First-principles data

compound	symmetry	case	functional	remark	result	observed
brown phase CuNd2BaO5	-	-	GGA-PBEsol	-	E_f -2.65 eV/atom	-
A15 Nb3Ge	Pm-3n	-	vdW-DF3-opt2	-	magnetization M 0.00 μ_B/atom	-
MgCu2-type V2Zr	-	-	RPBE	-	a-axis lattice constant 7.412 Å	a = 7.44 Å (hydrogen-free compound)
antifluorite K2Te	-	on the r2SCAN+rVV10 structure	HLE17	-	calculated smallest direct band-gap energy E_g,dir 3.37 eV	-
rock-salt ZrC	Fm-3m	on the r2SCAN structure	HSE	-	calculated energy gap 0.00 eV	-
pyrite FeS2	Pa-3	on the r2SCAN structure	r2SCAN with independent particles and HSE06's gap, at long wavelengths	-	refractive index n 3.44; double refraction 0.000	refractive index 2.6 (at 550 nm)
ZrCl4	P2/c	-	r2SCAN-L	-	a-axis lattice constant 6.437 Å; b 7.488 Å; cell parameter along the c axis 6.256 Å; lattice angle β 108.65 degrees	a = 6.361, b = 7.407, c = 6.256 Å (X-ray diffraction, on the paper's own axes)
YAu2	I4/mmm	-	HSE	-	atomic volume 20.9 Å^3/atom	-
Bi2O2Se	I4/mmm	on the r2SCAN structure	DD-r2SCANH with spin-orbit coupling	-	calculated smallest direct band-gap energy E_g,dir 1.78 eV	-
RbBO2	R-3c	-	GGA-PBE	-	calculated energy gap 3.90 eV	-
scheelite-type WPbO4	I4_1/a	on the r2SCAN structure	G0W0 and the Bethe-Salpeter equation, for the lowest exciton, which may be dark or indirect	estimated for the indirect exciton, with the direct one at 4.62 eV	calculated optical band gap energy 4.53 eV	optical gap 4.2 eV (room-temperature reflectance maximum)
GaN	-	-	rev-vdW-DF2	-	incompressibility 177 GPa	bulk modulus 195 GPa (wurtzite)
alpha-GeSe	Pnma	-	GGA-PBEsol	-	atomic volume 22.1 Å^3/atom	volume 22.91 Å³/atom (diffraction)
NiLa	Cmcm	-	r²SCAN	-	atomic volume 22.7 Å^3/atom	-
CdEuGeSe4	Ama2	-	AM05	-	atomic volume 26.4 Å^3/atom	-
V4KO10	Cmcm	-	revPBE+D3	in its own antiferromagnetic order	magnetization M 0.00 μ_B/atom	-
cubic SnTe	-	-	SCAN	-	C33 126 GPa; C44 18.1 GPa; C66 18.1 GPa	C44 11.72 GPa (298 K)
jacobsite (Fe2MnO4)	-	-	HSE	-	atomic volume 11.0 Å^3/atom	volume 10.96 Å³/atom (diffraction)
alunite (KAl3S2O14H6)	-	-	BLYP	-	atomic volume 10.2 Å^3/atom	volume 9.32 Å³/atom (diffraction)
chalcopyrite ZnGeP2	I-42d	-	RPBE	the highest of several in any direction	zone-center LO phonon frequency 372 cm⁻¹	-
Gd2Ba3P4S16	Pbcn	-	r²SCAN	-	E_coh 4.38 eV/atom	-
diopside (MgCaSi2O6)	C2/c	-	RPBE	-	rigidity modulus μ of the isotropic aggregate 57.6 GPa; isotropic Young's modulus 141 GPa; polycrystalline Poisson's ratio ν 0.227; C11 160 GPa; C12 50.5 GPa; C13 43.3 GPa	shear modulus 64.9 GPa (diopside, single crystal, 298 K, isotropic average), Young's modulus 165 GPa (diopside, polycrystal, quasi-isotropic average), Poisson's ratio 0.26 (diopside, isotropic mean value for mineral)
Ni31Si12	P321	-	BLYP	-	a-axis lattice constant 6.770 Å; cell parameter along the c axis 12.564 Å	a = 6.671, c = 12.288 Å (hexagonal, X-ray diffraction)
orthorhombic Cr7C3	-	-	PBE0	-	magnetization M 0.20 μ_B/atom	-
SrNa2GeS4	R3c	-	BLYP	-	a-axis lattice constant 24.334 Å; cell parameter along the c axis 7.142 Å	a = 23.543, c = 6.946 Å (296 K, diffraction)
In2Te3	Imm2	on the r2SCAN+rVV10 structure	HISS	-	calculated energy gap 1.20 eV	In2Te3 (sphalerite, F-43m): band gap 1.04 eV
Heusler AlVMn2	Fm-3m	-	BLYP	-	magnetization M 0.50 μ_B/atom	saturation moment per atom 0.485 μB (L21, 5 K)
In2BP3O12	P6_3/m	-	r2SCAN+rVV10	-	atomic volume 12.4 Å^3/atom	volume 12.42 Å³/atom (293 K, diffraction)
rock salt RbF	Fm-3m	-	rVV10	-	transverse optical phonon frequency at the Γ point 165 cm⁻¹	zone-centre TO phonon 154 cm⁻¹ (table mostly at 300 K)
ferroelectric TaLiO3	-	-	r²SCAN	-	atomic volume 10.5 Å^3/atom	volume 10.56 Å³/atom (diffraction)
delafossite CuAlO2	R-3m	-	r2SCAN+rVV10	-	calculated energy gap 2.26 eV	-
Co2Sc	Fd-3m	-	rev-vdW-DF2	-	a-axis lattice constant 6.828 Å	a = 6.928 Å (MgCu2 type)